First-principles data

Calculations on Ti3V3Mo2WCo3 (Imm2) with r2SCAN+rVV10 yield a cell volume per atom of 13.4 Å^3/atom. With PBEsol, we obtain for trigonal Cu2Au2Ba3As4 (P-3m1) a cell volume per atom of 24.6 Å^3/atom. With r2SCAN, we obtain for hexagonal lanthanum scandate (P-6m2) a formation energy per atom of -3.49 eV/atom. Calculations on Cs2MoCl4Br2 (I4/mmm) with PET-OMat-S (machine-learned potential) yield a cell volume per atom of 34.8 Å^3/atom. Calculations on HfPb2GeO8 (Immm) (on the lattice of HfSn2GeO8) with r2SCAN yield a theoretical bandgap of 1.46 eV. Calculations on tetragonal Ga5ScN6 (P-4m2) with r2SCAN yield a theoretical bandgap of 2.16 eV. With r2SCAN, we obtain for rhombohedral Sn4PbS5 (R-3m) a lattice parameter a of 4.132 angstrom, a c lattice constant of 50.63 angstrom, a volumetric mass density of 5.605 g/cc and an average nearest-neighbor distance of 2.914 angstrom. Experimentally, Sn4PbS5 (montesite) has a density of 5.66 g/cm³ (natural, massive; species status uncertain). Calculations on Cs2MoF5 (P4/mmm) (-1.5% biaxial strain in the (001) plane) with HSE06 (remark: not the ground state) yield a cell volume per atom of 23.1 Å^3/atom. With PBEsol, we obtain for orthorhombic In3AlAg4Sc4 (Imm2) (remark: doubtful: it relaxed to a cell whose proportions differ from the given one's by over 8%) a DOS within ~0.4 eV of EF of 0.691 states/eV per atom, a Hill shear modulus of 43.56 GPa, a VRH Young's modulus of 111.9 GPa, a maximum zone-centre vibrational frequency of the computational cell of 282.2 cm⁻¹, a ΔH_mix relative to ScAgIn (P-6m2) and ScAgAl (P-6m2) of 2.392 meV/atom and a Poisson's ratio (Hill) of 0.284. Calculations on rhombohedral CuLuO2 (R-3m) (+2% biaxial strain in the (10-10) plane) with HSE06 yield a strain perpendicular to the (10-10) plane of -1.511 %. With HISS, we obtain for monoclinic Ga3Cd3Sb3Se2S (Cm) a theoretical bandgap of 1.30 eV. Calculations on hexagonal MnCd2S3 (P63mc) with PET-OMat-S (machine-learned potential) (remark: not the ground state) yield a formation energy per atom of -0.61 eV/atom. With LDA, we obtain for Ca2YS3 (P-3m1) (+1.5% uniaxial strain along [0001]) a theoretical bandgap of 0.00 eV. Calculations on monoclinic barium digermanate (C2/c) with rigid-ion Morse (force field) yield a cell volume per atom of 13.1 Å^3/atom. Calculations on cubic ordered RbCl0.25Br0.75 (Pm-3m) with PBEsol yield a K0 of 14 GPa. With r2SCAN, we obtain for hexagonal zirconium nitride (P63/mmc) (remark: without LO-TO splitting) a maximum zone-center phonon frequency (no LO-TO splitting) of 623 cm⁻¹. With r2SCAN, we obtain for In4GaPAs4 (R3m) (+1.5% biaxial strain in the (0001) plane) a lowest Γ-point phonon frequency excluding acoustic modes (imaginary reported as negative) of 35.02 cm⁻¹. Calculations on monoclinic W4Zn3CaO16 (P2) with LDA yield an electron band mass of 1.90 m_e. With HSE06, we obtain for tetragonal ZnCuLa2N (P4/mmm) a DOS within ~0.4 eV of EF of 0.476 states/eV per atom, a Hill shear modulus of 44.75 GPa, a VRH Young's modulus of 113.2 GPa, an elastic stiffness constant C11 of 144.5 GPa, an elastic stiffness constant C12 of 44.16 GPa and an elastic stiffness constant C13 of 50.35 GPa. Calculations on RbNaAuBi (Ama2) with r2SCAN yield a formation energy per atom of -0.44 eV/atom. With r2SCAN, we obtain for tetragonal MnFr2I2Cl4 (I4/mmm) a maximum zone-centre vibrational frequency of the computational cell of 341.7 cm⁻¹ and a highest spin moment of any atom of 3.274 μB. With r2SCAN, we obtain for Y2RhNi (P4/mmm) a cell volume per atom of 19.6 Å^3/atom. Calculations on hexagonal cobalt monoboride (P63/mmc) with r2SCAN yield a DOS within ~0.2 eV of EF of 0.189 states/eV per atom and a mean Fermi speed of 5.244 10⁵ m/s. Calculations on zinc-blende CdTe (F-43m) (+1% biaxial strain in the (111) plane) with HSE06 yield a theoretical minimum direct band gap of 1.427 eV. Experiment gives unstrained CdTe (F-43m) a band gap of 1.44 eV. With HSE06+D3, we obtain for hexagonal phosphorus trichloride (P63) (at 1 GPa) a cell volume per atom of 28.2 Å^3/atom. With LDA, we obtain for Ga5C3N (P63mc) (on the lattice of Al5C3N) a theoretical minimum direct band gap of 0.617 eV. Calculations on LiLaNBr (R3m) with PBEsol yield a K0 of 48 GPa. Calculations on monoclinic bismuth dioxide (C2/c) (-1.6% uniaxial strain along [100]) with r2SCAN yield an energy relative to the unstrained structure of 1.871 meV/atom and a uniaxial stress (tension positive) of -2.632 GPa. Calculations on orthorhombic AlPt2Sc3 (Immm) with r2SCAN yield a cell volume per atom of 18.9 Å^3/atom. Calculations on tetragonal SnPt5P (P4/mmm) with PET-OMat-S (machine-learned potential) yield a lowest Γ-point phonon frequency excluding acoustic modes (imaginary reported as negative) of 48.30 cm⁻¹. With PET-OMAD-S (machine-learned potential), we obtain for tetragonal AlAgZr2 (P4/mmm) a cell volume per atom of 18.8 Å^3/atom. With PBEsol, we obtain for cubic OsTaLiGe (F-43m) a lowest Γ-point phonon frequency excluding acoustic modes (imaginary reported as negative) of 174.0 cm⁻¹, a mean high-frequency relative permittivity of 21.34, a lattice thermal conductivity at 300 K, averaged over x, y and z of 24.91 W/mK, an average κL at 300 K (isotopically pure) of 26.37 W/mK, an isotropically averaged refractive index n(λ → ∞) of 4.619 and a birefringence (ne − no) of 0.000.